Simulation summary

compound & symmetry & system & experiment & method & volume [Å³/atom] \\
\hline
Ba2MgCa & Imm2 & - & - & PBEsol & 40 \\
Cu6ZnGe & P-6m2 & - & - & HSE06 & 13 \\
rhombohedral nickel trifluoride & R-3c & - & - & r2SCAN & 11 \\
MoCd4 & Im-3m & - & - & HSE06 & 29 \\
Sc2NiZn intermetallic & P4/mmm & - & - & MACE-MPA-0 (machine-learned potential) & 17 \\
BaPbSe2 (barium lead selenide) & P4/mmm & - & - & PBEsol & 32 \\
V5RhSi2 & P-4m2 & - & - & PBEsol & 13 \\
Ir6PbGe5 (iridium lead germanide) & R32 & - & - & PBEsol & 16 \\
Pb2Sn2TeSSe2 & Pm & - & - & r2SCAN & 30 \\
CuPt-ordered InAlP2 & R3m & -1% biaxial strain in the (0001) plane & - & HSE06 & 23 \\
stannite Cu2HgSnSe4 & I-42m & - & volume 24.25 Å³/atom (diffraction) & PET-OMat-S (machine-learned potential) & 25 \\
Rb2KI3 (rubidium potassium iodide) & P-3m1 & - & - & r2SCAN & 49 \\